First-principles data

* L21 Fe2VGe: r²SCAN ρ 8.22 g/cm³, formation energy with respect to competing phases 62 meV/atom, cohesion energy 4.61 eV per atom, electronic DOS g(E_F) 0.34 per eV per atom
* Hg2GeTe4 in I-42m: r2SCAN+rVV10 E_f -0.10 eV per atom
* MnScTiO4 in Imma: r2SCAN+U E_f -3.03 eV per atom
* K4ZnAs2 in R-3m: PBE volume 37.5 Å^3/atom; vs experiment: volume 36.67 Å³/atom (293 K, diffraction)
* BaMgI4 in P4/nbm: HSE06 calculated bandgap 4.49 eV
* NiSO4·4H2O in P1: r2SCAN+rVV10 ρ 2.67 g/cm³, formation energy with respect to competing phases 17 meV/atom, cohesion energy 3.95 eV per atom
* LaCd2 in P6/mmm: r²SCAN ρ 7.50 g/cm³, formation energy with respect to competing phases -52 meV/atom, cohesion energy 2.44 eV per atom, electronic DOS g(E_F) 0.75 per eV per atom
* Ca2Ni3Cu in R-3m: r²SCAN volume 15.4 Å^3/atom
* Sm3Fe3WO12 in P1: a learned potential, on a structure that the potential relaxed and DFT didn't volume after relaxation with a machine-learning interatomic potential instead of DFT 12.03 Å^3/atom, formation energy from a machine-learning potential on its own relaxed structure without DFT relaxation -2.674 eV per atom, MLIP energy above competing phases (MLIP-relaxed structure, no DFT relaxation) 79 meV/atom
* Al2V3Mo7O18 in P1: r2SCAN+U E_f -2.28 eV per atom
* Cs2Co3O6 in P1: r2SCAN+U maximum local magnetic moment 2.86 Bohr magnetons, net magnetization 0.00 T, E(lowest non-FM order) − E(FM) -306 meV per magnetic atom
* Bi2VO5 in Cmc21: r²SCAN ρ 7.78 g/cm³, formation energy with respect to competing phases 56 meV/atom, cohesion energy 4.74 eV per atom